Computed values

* ScVB<sub>4</sub> (P6/mmm): r²SCAN V/N 9 Å3/atom
* Sr5CaO6 (C2/m): r²SCAN V/N 17 Å3/atom
* AuGaTe<sub>2</sub> (P4<sub>2</sub>/mbc): r2SCAN+rVV10 V/N 27 Å3/atom
* cesium aluminate (CsAlO<sub>2</sub>) (I4<sub>1</sub>/amd): r²SCAN V/N 20 Å3/atom; vs experiment: CsAlO2 (Fd-3m): volume = 16.60 Å³/atom (diffraction)
* Li<sub>2</sub>LaScCd<sub>2</sub>BiSbAs<sub>2</sub> (P3m1): r²SCAN V/N 25 Å3/atom
* CaLaHOCl2 (P4/nmm): r²SCAN V/N 18 Å3/atom
* Hf<sub>3</sub>ON<sub>3</sub> (I-43m): r2SCANh V/N 13 Å3/atom
* CdZnTeS (P3m1): HSE V/N 27 Å3/atom
* Cs<sub>2</sub>In<sub>2</sub>O<sub>3</sub> (Pnc2): r2SCAN+rVV10 V/N 22 Å3/atom
* Cs<sub>2</sub>Ge<sub>2</sub>Te<sub>5</sub> (P2<sub>1</sub>3): r2SCAN+rVV10 V/N 43 Å3/atom
* Sr<sub>2</sub>SiS<sub>4</sub> (Fddd): r2SCAN+rVV10 V/N 27 Å3/atom
* PbVO3 (P21/m): r2SCAN+U V/N 15 Å3/atom; vs experiment: PbVO3 (P4mm): volume = 13.45 Å³/atom (90 K, diffraction)